compound & space group & system & method & remark & result & measured \\
\hline
CdGeO$_3$ ilmenite & R$\bar{3}$ & - & PBEsol & - & theoretical density 6.783 g/cm3; average distance from each atom to its closest neighbor 1.957 Å; lattice constant a 5.132 Å; cell length c 15.01 Å; mean bond length between the Ge site and its 6 nearest neighbours 1.921 Å & a = 5.099, c = 14.932 Å (structure refinement); CdGeO3 (diopside type, C2/c): density 5.7 g/cm³ (direct density measurement) \\
rock-salt NbC & Fm$\bar{3}$m & pressurized to 5 GPa & PBEsol & - & intrinsic resistivity at 300 K 16.5 micro-ohm cm & NbC (NaCl type, Fm-3m) at ambient pressure: resistivity 34 μΩ cm \\
trigonal ScAl$_2$N$_3$ & P3m1 & lattice fixed to that of GaAl$_2$N$_3$ & r2SCAN+SOC & - & calculated energy band gap 3.39 eV & - \\
B2 W$_{0.5}$Mo$_{0.5}$ & - & - & optB88-vdW & - & near-Fermi-level density of states (DOS, window half-width ≈ 0.2 eV) 0.522 states/eV per atom; isotropically averaged Drude plasma energy 7.633 eV; mean ρ$_0$ × λ over crystal directions 6.706 10⁻¹⁶ Ω m² & - \\
beta-cristobalite-type GeO$_2$ & I$\bar{4}$2d & - & PBEsol & - & polycrystalline shear modulus in the Voigt-Reuss-Hill approximation 16.99 GPa; Hill-averaged Young's modulus 41.97 GPa; elastic stiffness constant C$_{11}$ 59.57 GPa; elastic stiffness constant C$_{12}$ -6.51 GPa; elastic stiffness constant C$_{13}$ 22.38 GPa & GeO2 (amorphous): shear modulus 18.7 GPa (glass, listed for glass transition range); GeO2 (amorphous, vitreous): Young's modulus 43.3 GPa (298 K) \\
CuAu-ordered Ga$_{0.5}$Al$_{0.5}$N & - & - & PBEsol on HSE06 bands+SOC & - & isotropic average of the electron mobility at T = 300 K 944.1 cm²/(V s); ab-plane electron mobility μ$_e$ at T = 300 K 1008 cm²/(V s); μ$_n$ (∥ c, T = 300 K) 816.6 cm²/(V s); direction-averaged hole drift mobility at 300 K 63.26 cm²/(V s); in-plane (ab) hole mobility at 300 K 67.36 cm²/(V s); 300 K hole mobility along the crystallographic c axis 55.06 cm²/(V s) & Ga0.5Al0.5N (alloy, P63mc): electron mobility 74 cm²/(V s) (film, 4.4e+18 carriers per cm³, n-type, Si-In co-doped), electron mobility 33.6 cm²/(V s) (film, doped, 1.4e+18 carriers per cm³, 295 K, Hall mobility, van der Pauw Hall effect); Ga0.5Al0.5N (alloy, wurtzite, P63mc): hole mobility 2.7 cm²/(V s) (film, 2.2e+17 carriers per cm³, p-type, Mg-doped, on AlN/sapphire template) \\
cubic TaW$_3$ & Pm$\bar{3}$m & - & r2SCAN & - & volume 16.8 Å3/atom & - \\
rutile MgF2 & P42/mnm & - & PBEsol & - & volume 10.9 Å3/atom & volume 10.88 Å³/atom (diffraction) \\
TiRhAl2 & P4/mmm & - & PW91 & - & volume 15.1 Å3/atom & - \\
brucite-type H$_2$CdO$_2$ & - & (0001) plane strained biaxially by +2% & PBEsol on HSE06 bands+SOC & - & isotropic average of the electron mobility at T = 300 K 102.8 cm²/(V s); mean mobility of electrons parallel to the strained plane at T = 300 K 117.6 cm²/(V s); μ$_e$,⊥(300 K) along the strain-plane normal 73.12 cm²/(V s) & - \\
rhombohedral B$_2$AsSb & R3m & ε_[0001] = +1.5%, uniaxial & PBEsol & - & lattice constant a 3.534 Å; cell length c 17.63 Å; theoretical density 5.703 g/cm3; average distance from each atom to its closest neighbor 2.124 Å; minimum first-shell coordination distance d$_{min}$ of B 2.071 Å; maximum distance from B to its first-shell neighbors 2.298 Å & - \\
wurtzite MgS & P6$_3$mc & - & PET-OMat-S (machine-learned potential) & without LO-TO splitting & maximum zone-center phonon frequency (no LO-TO splitting) 326 cm^-1 & MgS (Fm-3m): highest zone-centre phonon 240 cm⁻¹ (infrared spectroscopy) \\